First-principles data

We ran PET-OMat-S+D3(BJ) (machine-learned potential) on Cd1 Mn1 Se1 Te1 (R3m, #160) (-1% strain applied along the [0001] axis) (remark: not the ground state) and found that its mean atomic volume is 29.1 Å³/atom. When C1 Ge1 Si2 (Cm, #8) ((001) biaxial strain, ε = -0.5%) is calculated with rVV10, the longest Si–neighbour distance in the first coordination sphere is 2.503 angstrom and the out-of-plane strain ε⊥ for the (001) orientation is 2.334 %. When ordered Sn0.125Ge0.75Si0.125 (Cm, #8) (+3% biaxial strain parallel to (001), zero out-of-plane strain) is calculated with PBEsol, the theoretical bandgap is 0.00 eV. When δ-WN (P-6m2, #187) (ε = +3.6% along [1-100], all other strain components zero) is calculated with PBE (remark: doubtful), the strain energy is 24.65 meV/atom. We ran PBEsol on MgO (P42/mnm) (-1% uniaxial strain along [001]) and found that its electron effective mass is 0.35 m_0. We ran PBEsol on Mo2 Ta1 Ti1 (P4/mmm, #123) (remark: without LO-TO splitting) and found that its highest optical phonon frequency at Γ is 284 cm-1. When MgY (P-6m2) is calculated with RPBE, the mean atomic volume is 29.7 Å³/atom. Experimentally, MgY (Pm-3m) has a volume of 27.65 Å³/atom (diffraction). When Ba1 Ca1 Cd2 O4 (P4/mmm, #123) (lattice parameters set to SrCaCd2O4 values) is calculated with PBE, the density of states within about 0.2 eV of the Fermi energy is 0.097 states/eV per atom. When thortveitite-type In2Ge2O7 (3 GPa) is calculated with PBE+D3 (remark: doubtful), the mh* (harmonic average over directions) is 1.255 m_0. When ordered Bi2Te0.5Se0.5 (P-3m1, #164) is calculated with PBEsol, the mean atomic volume is 31.7 Å³/atom. When SiGe (Ama2) (-1.6% uniaxial strain along [100]) is calculated with r2SCAN (remark: without LO-TO splitting), the highest optical phonon frequency at Γ is 487 cm-1. In the lab, Si0.5Ge0.5 (diamond-type random alloy, Fd-3m) shows a highest zone-centre phonon of 490 cm⁻¹ (film, 300 K, Raman scattering). We ran MACE-MPA-0 (machine-learned potential) on MnCuHg2 (P4/mmm) and found that its mean atomic volume is 17.7 Å³/atom. When Mg2SSe (P-4m2) is calculated with PBE, the mean atomic volume is 24.9 Å³/atom. When an atomically thin sheet of ordered WS0.5Se1.5 is calculated with PBEsol (remark: doubtful), the electron affinity is 3.43 eV. When Ba2 Nb1 O6 P1 (P4/mmm, #123) is calculated with PBE, the mean atomic volume is 13.9 Å³/atom. We ran TPSS on Ge4SnS3Te2 (I4mm) (remark: doubtful: it includes the strain energy of another functional's geometry) and found that its E_f is -0.17 eV/atom.